First-principles data

Within vdW-DF3-opt2, KCN (Pmmn) is found to have a lattice constant a of 4.128 Å, a lattice constant b of 6.019 Å and a lattice constant c of 5.279 Å. Measurements on KCN (Pmmn) find a = 4.192 Å (5 K, neutron powder diffraction, on the paper's own axes).